Computed values

PBEsol gives RbCuMnS2 in I-4m2, no. 119 (-4.5% biaxial strain in the (001) plane) a maximum site-projected spin moment of 3.945 μB.

PBE gives ordered VAs0.5P3.5 in Cc, no. 9 a ΔEf of -0.31 eV per atom.

PBE predicts that SnGe3Si2N8 in Pm, no. 6 (+3.6% biaxial strain in the (001) plane) has an energy relative to the unstrained structure of 23.01 meV per atom and an average in-plane stress (σxx + σyy)/2 (tensile > 0) of 7.955 GPa.

r2SCAN predicts that ordered Cd0.8Hg0.2S in I-4m2, no. 119 (+4.5% shear strain between [100] and [001]) has a calculated bandgap energy of 0.82 eV.

PBE predicts that MgZnTi2O6 in Cm, no. 8 has a volume of 12.0 Å³ per atom.

EAM (force field) gives CoPtPdNi in Cmmm, no. 65 a volume of 12.9 Å³ per atom.

PBEsol gives Hf2ZrVN4 in Pmm2 (remark: doubtful) an electronic DOS in a window of about ±0.2 eV centered on the Fermi energy of 0.462 states/eV per atom.

optB88-vdW predicts that ZrMoN2 in P-6m2, no. 187 has an electronic DOS in a window of about ±0.2 eV centered on the Fermi energy of 0.405 states/eV per atom and a ⟨vF⟩ of 4.272 10⁵ m/s.

HSE06 gives a 2D sheet of Pt3S3Te2Se (+2% biaxial strain in its plane) a calculated bandgap energy of 1.81 eV.

PBE predicts that ScAlO3 in C2/m, no. 12 (-1% uniaxial strain along [010]) has a calculated lowest direct band-gap energy E_dir of 3.994 eV.

PBEsol predicts that Li2Ag in P6/mmm has a C13 of 18.67 GPa, a C33 of 113.9 GPa, a C44 of 9.42 GPa, an intraband plasma frequency ωp (isotropic average) of 6.528 eV, an in-plane Drude plasma frequency of 6.395 eV and a ħω_p,c of 6.785 eV.

SevenNet-0 (machine-learned potential) predicts that Mg2Cd3Zn3O8 in P3m1, no. 156 (+1.2% biaxial strain in the (11-20) plane) has a volume of 14.2 Å³ per atom.

PBEsol predicts that PtGe in F-43m, no. 216 (on the lattice of SnGe) (remark: without LO-TO splitting) has an ω_max(Γ) of 121 1/cm.

r²SCAN+D3(BJ) gives ZnSe2 in P-3m1 (remark: doubtful: it includes the strain energy of another functional's geometry) a ΔEf of -0.14 eV per atom.

SevenNet-0 (machine-learned potential) predicts that PtPd7Si4 in Pmm2, no. 25 (remark: without LO-TO splitting) has an ω_max(Γ) of 332 1/cm.

PBE predicts that YAl2N3 in P-3m1, no. 164 has a crystal density of 4.859 g/cm^3, an average distance from each atom to its closest neighbor of 2.155 angstrom, a unit-cell edge length a of 3.107 angstrom, a lattice constant c of 7.556 angstrom and an average Al-site bond length (6 nearest neighbors) of 2.127 angstrom.

PBEsol predicts that Ru3Co2Ni in Cmmm, no. 65 has a volume of 11.8 Å³ per atom.

GW (G0W0@PBE) gives orthorhombic GeS in Pnma (+1% uniaxial strain along [010]) a calculated bandgap energy of 1.39 eV. In the lab, unstrained GeS (Pnma) shows a band gap of 1.6 eV.

PBE0@PBE gives kesterite Ag2ZnSiSe4 (+2% uniaxial strain along [100]) a calculated bandgap energy of 2.41 eV.

PBEsol gives Sr2SnNbO6 in P4/mmm, no. 123 an electronic DOS in a window of about ±0.2 eV centered on the Fermi energy of 0.283 states/eV per atom.

PBEsol gives TaGaP in P-62m, no. 189 (+1% uniaxial strain along [0001]) an average transverse strain of -0.308 %.

PBEsol gives TiCrCN in R3m, no. 160 (on the lattice of TiWCN) a net spin moment of 0.51 μB per atom.

PBE+D3(BJ) gives ordered TiS1.5Se0.5 in P3m1, no. 156 (remark: without LO-TO splitting) an ω_max(Γ) of 393 1/cm.

LAK predicts that wurtzite InP in P63mc has a volume of 26.7 Å³ per atom. Experiment gives InP (F-43m) a volume of 25.03 Å³/atom (diffraction).